{"formula": "Sn2Si2GeC3", "sg": "Cm", "xc": "GGA-PBE", "average volume per atom [Å^3/atom]": 16.2}
{"formula": "ordered MoTe1.5S0.5", "sg": "Cm", "xc": "rVV10", "average volume per atom [Å^3/atom]": 24.7}
{"formula": "VAuZn2", "sg": "P4/mmm", "xc": "GGA-PBEsol", "average volume per atom [Å^3/atom]": 14.3}
{"formula": "fcc cesium", "xc": "GGA-PBEsol", "average volume per atom [Å^3/atom]": 109.6, "expt.": "Cs (Im-3m): volume = 111.66 Å³/atom (78 K, diffraction)"}